Computed values

rigid-ion Morse (force field) run on GeO4Sn (space group Cmmm), (001) biaxial strain, ε = +1% (remark: without LO-TO splitting) finished: highest-frequency Γ mode without LO–TO splitting = 894 1/cm
MACE-MPA-0 (machine-learned potential) run on NiSi2Zr (space group Pmn2_1) (remark: without LO-TO splitting) finished: highest-frequency Γ mode without LO–TO splitting = 373 1/cm
MACE-MPA-0 (machine-learned potential) run on S4SiSn (space group Fmm2) (remark: without LO-TO splitting) finished: highest-frequency Γ mode without LO–TO splitting = 474 1/cm
rigid-ion Morse (force field) run on tetragonal BaO3Ti, -1.2% uniaxial deformation along [001] (remark: doubtful; without LO-TO splitting) finished: highest-frequency Γ mode without LO–TO splitting = 652 1/cm [lab value: unstrained BaO3Ti (P4mm): highest zone-centre phonon = 519 cm⁻¹ (polycrystal, Raman)]